First-principles data

Calculations on LuCuGe (No. 186) with MS0 yield an average DOS within approximately ±0.2 eV of the Fermi level of 0.136 states/eV per atom.
Calculations on Cs2RbCdF6 (No. 12) with HISS yield a computed band gap E_g of 0.00 eV.
Measurements on CuAlSe2 (chalcopyrite, I-42d) find a bulk modulus of 84 GPa. Calculations on copper aluminum diselenide (CuAlSe2) (No. 84) with PBEsol yield a compression modulus of 14 GPa.
With HSEsol, we obtain for HgBi2 (No. 164) a computed band gap E_g of 0.00 eV.
In experiments on unstrained NbAs (I41md), the volume is 17.39 Å³/atom (diffraction). With r2SCAN+rVV10, we obtain for NbAs (I41md) (+2% biaxial strain in the (110) plane) an average volume per atom of 18.2 Å3/atom.
Calculations on CdSnZn2Te4 (C2/m) (+3% biaxial strain in the (010) plane, other dimensions held) with PET-OMat-S (machine-learned potential) yield an E(ε) − E(0) of 14.57 meV atom⁻¹ and a mean in-plane stress σ_∥ (positive = tensile) of 2.572 GPa.
With SevenNet-l3i5 (machine-learned potential), we obtain for HfZr2 (P6/mmm) (-1.5% biaxial strain in the (0001) plane) an E(ε) − E(0) of 6.886 meV atom⁻¹ and a mean in-plane stress σ_∥ (positive = tensile) of -3.249 GPa.
With PBEsol, we obtain for silicon disulfide (SiS2) (No. 154) (under an applied pressure of 1.5 GPa) an ε(0) of 9.5.
With r²SCAN, we obtain for Mg5Hg3S8 (No. 156) (remark: without LO-TO splitting) a highest phonon wavenumber at q = 0 (without LO–TO splitting) of 406 cm^-1.
Calculations on MgHg4S5 (No. 160) with HSE06 yield a computed band gap E_g of 0.79 eV.
Calculations on Ag2ZnGeSe2Te2 (No. 5) with SevenNet-0 (machine-learned potential) yield a compression modulus of 42 GPa.
Calculations on Pt5Au (P4/mmm) (-1.2% biaxial strain in the (001) plane) with HSE12 yield an average DOS within approximately ±0.2 eV of the Fermi level of 0.895 states/eV per atom and a mean in-plane stress σ_∥ (positive = tensile) of -0.618 GPa.
Calculations on CdLaZnIn2 (No. 107) with r²SCAN yield a ρ_ab (phonon-limited, 300 K) of 17.24 μΩ cm, a phonon contribution to the c-axis resistivity at 300 K of 58.91 μΩ cm, an EPC constant λ of 0.333 and an electronic MFP λ_e (T = 300 K) of 12.61 nm.
With HSE06, we obtain for ZrGa (No. 123) (at the lattice parameters of ZrAl) a computed band gap E_g of 0.00 eV.
With r2SCAN+D3(BJ), we obtain for MgCdSSe (Pmc21) an average volume per atom of 25.3 Å3/atom.
With HSE06, we obtain for Hf3ZrN2 (Amm2) (on the lattice of ZrTi3N2) an average DOS within approximately ±0.2 eV of the Fermi level of 0.308 states/eV per atom.
With N12, we obtain for KNa4CuO2Se (No. 123) (uniaxial [001] strain of -3%) a lowest ω_opt(Γ) (< 0 if imaginary) of -126.6 cm^-1, a ⟨ε_∞⟩ of 3.489, a directionally averaged long-wavelength refractive index of 1.868 and a refractive index difference n_e − n_o of 0.031.
Calculations on Pd10MgZn (No. 12) with r²SCAN (remark: without LO-TO splitting) yield a highest phonon wavenumber at q = 0 (without LO–TO splitting) of 259 cm^-1.
Calculations on SmNi2P2 (No. 69) (under biaxial strain of +3% in the (001) plane) with HSE03 yield an average DOS within approximately ±0.4 eV of the Fermi level of 0.448 states/eV per atom and a maximum local spin moment of 5.237 μB.
Experiment gives NaK2AlF6 (Fm-3m) a volume of 13.36 Å³/atom (diffraction). With PET-MAD-S 1.6+D3(BJ) (machine-learned potential), we obtain for NaK2AlF6 (No. 225) an average volume per atom of 13.0 Å3/atom.
Calculations on BaPd2Sn (No. 166) with SCAN+rVV10 yield an average volume per atom of 25.4 Å3/atom.
With PBEsol, we obtain for TiTa2N (No. 129) (remark: without LO-TO splitting) a highest phonon wavenumber at q = 0 (without LO–TO splitting) of 656 cm^-1.
With HSE06, we obtain for Y2CoNiSe6 (No. 148) an average DOS within approximately ±0.4 eV of the Fermi level of 0.343 states/eV per atom and a maximum phonon frequency at Γ (simulation cell) of 239.8 cm^-1.
Calculations on Cd2Zn2Se3Te (No. 6) with r²SCAN yield a conduction-band effective mass of 0.11 m_0.